Simulation summary

crystal  space group  case  theory  remark  result  experimental value
Ta2Nb7  C2/m  +1% biaxial strain in the (100) plane  GGA-PBEsol  -  lowest zone-center optical phonon frequency (negative if imaginary) 72.06 cm⁻¹  -
Ba3SrZn4O8  Pm  -  HSE  doubtful: it includes the strain energy of another functional's geometry  E_mix (ref. SrZnO2 and BaZnO2, both Pnma) 8.462 meV atom⁻¹  -
SrMnIrAs2  F222  -  HSE  doubtful: it relaxed to a cell whose proportions differ from the given one's by over 8%  calculated energy gap 0.00 eV  -
Sr6AlFeO2  Fm-3m  -1.5% uniaxial strain along [111]  MACE-MPA-0 (machine-learned potential)  -  lowest zone-center optical phonon frequency (negative if imaginary) -34.51 cm⁻¹  -
ScHfN2  R-3m  -  SG4  -  product of resistivity and electron mean free path in the ab plane 10.39 10⁻¹⁶ Ω m²; ρλ figure of merit for c-axis transport 9.977 10⁻¹⁶ Ω m²  -
YCoF6  R-3  -  GGA-PBEsol  -  calculated energy gap 0.00 eV  -
TaWMo2P4  Amm2  -  PET-OMat-S (machine-learned potential)  without LO-TO splitting  highest phonon wavenumber at q = 0 (without LO–TO splitting) 432 cm⁻¹  -
CaTaNO2  P4mm  -  GGA-PBEsol  -  Hill-averaged shear modulus GH 61.40 GPa; E_Hill 159.1 GPa; elastic modulus C11 332.5 GPa; elastic modulus C12 76.69 GPa; elastic modulus C13 110.1 GPa; elastic modulus C33 108.2 GPa  -
ordered Cd0.25Hg0.375Zn0.375Se  P3m1  -  HSE  -  calculated energy gap 0.72 eV  -
B2 NiMn  -  -1.6% uniaxial strain along [110]  rSCAN  -  net magnetization 2.37 μ_B/atom  -
KHg2InSe4  I222  +3% shear strain between [100] and [010]  DFT-LDA  -  calculated direct band gap 1.403 eV  -
Cu2NiSiO4  P2/m  +1.6% uniaxial strain along [001]  PBEsol+DMFT  -  calculated energy gap 1.97 eV  -
Li4CaN2  I41/amd  on the lattice of Li4SrN2  HSE  -  calculated energy gap 1.97 eV  -
Ru3Zn  P-6m2  -1% biaxial strain in the (10-10) plane  PET-OMat-S (machine-learned potential)  without LO-TO splitting  highest phonon wavenumber at q = 0 (without LO–TO splitting) 289 cm⁻¹  -
ordered Sc1.5Ga0.5YN3  P3m1  -  GGA-PBEsol  -  formation energy per atom -1.49 eV/atom  -
TiV2Mo9  Immm  -  PET-MAD-S 1.6 (machine-learned potential)  -  volume per atom 15.3 A^3/atom  -
CsKCd2SPo2  Cm  +3.6% biaxial strain in the (001) plane  GGA-PBEsol  -  E_strained − E_unstrained 8.026 meV atom⁻¹; average in-plane stress (tensile positive) 0.957 GPa  -
strontiofluorite (strontium fluoride)  -  +3% shear strain between [001] and [110]  r²SCAN  without LO-TO splitting  highest phonon wavenumber at q = 0 (without LO–TO splitting) 292 cm⁻¹  unstrained SrF2 (fluorite, Fm-3m): highest zone-centre phonon 383 cm⁻¹ (300 K)
YScAlN3  C2/m  -  r²SCAN  -  effective mass of electrons 0.32 m0  -
Au5InP  P4/mmm  -  vdW-DF2  -  formation energy per atom 0.09 eV/atom  -
Cd7ZnTe8  P3m1  -  Stillinger-Weber (force field)  -  Hill-averaged shear modulus GH 19.93 GPa; E_Hill 51.98 GPa; elastic modulus C11 73.90 GPa; elastic modulus C12 32.15 GPa; elastic modulus C13 28.03 GPa; elastic modulus C33 73.74 GPa  -
VPdPt2  P4/mmm  -  rev-vdW-DF2  -  net magnetization 0.30 μ_B/atom  -
CaTe (calcium telluride)  Pm-3m  -  r²SCAN  -  volume per atom 30.1 A^3/atom  CaTe (Fm-3m): volume 31.93 Å³/atom (diffraction)
YV2Al4  I4/mmm  on the lattice of YNb2Al4  GGA-PBEsol  -  ρ(300 K) 41.4 μΩ cm  -